crystal & symmetry & system & theory & result & observed \\
\hline
tetragonal Ni$_{9}$AlSn$_{2}$ & P4/mmm & lattice fixed to that of Pt$_{9}$AlSn$_{2}$ & GGA-PBEsol & density of states within about 0.4 eV of the Fermi level 1.413 states/eV per atom; spin polarisation near the Fermi level -14.92 %; largest spin moment on one atom 0.346 μB & - \\
rhombohedral MnPtTe & R3m & - & GGA-PBEsol & density of states within about 0.4 eV of the Fermi level 0.326 states/eV per atom; largest spin moment on one atom 4.040 μB & - \\
NiAuCuIn & P4222 & - & GGA-PBEsol & density of states within about 0.4 eV of the Fermi level 0.423 states/eV per atom; highest zone-centre vibration of the computed cell 209.8 cm⁻¹; energy relative to the F-43m order -1.078 meV/atom & - \\
VCrC & P-31m & - & GGA-PBEsol & density of states within about 0.4 eV of the Fermi level 0.728 states/eV per atom; shear modulus (Hill average) 148.5 GPa; Young's modulus (Hill average) 380.2 GPa; elastic constant C11 470.8 GPa; elastic constant C12 192.8 GPa; elastic constant C13 198.8 GPa & - \\
InB5N3P3 & Cm & on the lattice of GaB5N3P3 & MS-B86bl & density of states within about 0.4 eV of the Fermi level 0.155 states/eV per atom & - \\
tetragonal CrPt$_{3}$ & I4/mmm & ferromagnetic (110) planes stacked antiferromagnetically & r²SCAN & density of states within about 0.4 eV of the Fermi level 1.002 states/eV per atom; largest spin moment on one atom 3.199 μB & CrPt3 (Pm-3m): ordered moment 2.88 μB (for Cr, polarized neutron diffraction) \\
orthorhombic ordered NbSn$_{1.5}$Ge$_{0.5}$ & Fdd2 & +2.4% axial strain in the [001] direction & GGA-PBEsol & density of states within about 0.4 eV of the Fermi level 0.517 states/eV per atom; energy relative to the unstrained cell 4.960 meV/atom; uniaxial stress, positive in tension 2.871 GPa & - \\
CrPt2Al & P4/mmm & - & r²SCAN & density of states within about 0.4 eV of the Fermi level 0.335 states/eV per atom; shear modulus (Hill average) 92.54 GPa; Young's modulus (Hill average) 240.2 GPa; largest spin moment on one atom 3.568 μB; Poisson's ratio (Hill average) 0.298; longitudinal speed of sound in a polycrystal 4.911 km/s & - \\